Computed values

* ReMoS4 (space group P-6m2): PBE (remark: doubtful: it includes the strain energy of another functional's geometry) ΔEf -0.70 eV atom⁻¹
* SnZnI4, two-dimensional (2D) nanosheet: PBE ΔEf -0.62 eV atom⁻¹
* AlTaO4 (space group I-4m2): PBEsol atomic volume 11.5 Å^3/atom [experimental value: AlTaO4 (C2/m): volume 11.73 Å³/atom (diffraction)]
* ordered AlAs0.2Sb0.8 (space group P4/mmm): LDA atomic volume 20.4 Å^3/atom
* Mn4Ag3O8 (space group Pmmn): PBE+U unit-cell parameter a 2.960 Å, lattice parameter b 12.53 Å, unit-cell parameter c 11.06 Å
* Co4Mn5V (space group P4/mmm): PET-OMat-S (machine-learned potential) atomic volume 11.8 Å^3/atom
* cubic SnBaO3 (space group Pm-3m), starting from the Pm-3m structure: PBEsol unit-cell parameter a 4.132 Å, D_calc 7.154 g cm⁻³, ⟨dNN⟩ 2.237 Å, shortest interatomic distance involving Sn 2.066 Å [experimental value: a = 4.108 Å (cubic perovskite), density 7.24 g/cm³]
* W2Ta (space group Fmmm), under biaxial strain of +1.5% in the (001) plane: SevenNet-0 (machine-learned potential) (remark: without LO-TO splitting) ω_max(Γ) 177 1/cm